DFT results

crystal; space group; method; result; expt.
chromium diantimonide; Fdd2; DFT-PBE; "density of electronic states g(E) within roughly 0.4 eV on either side of the Fermi level 0.323 states/eV per atom; maximum spin magnetic moment on a single atom 2.632 Bohr magnetons"; CrSb2 (marcasite, Pnnm): ordered moment 1.94 μB (for Cr, neutron diffraction)
Ti2CoNiSi2; P21/m; PET-OMat-S (machine-learned potential); heat of formation -0.82 eV atom⁻¹; -
RuCoNi2Si8; P2/m; PET-OMat-S (machine-learned potential); softest optical mode frequency at q = 0 (negative if unstable) 82.49 cm⁻¹; -
CrTiVN3; P-3m1; PET-OMat-S (machine-learned potential); compression modulus 251 GPa; -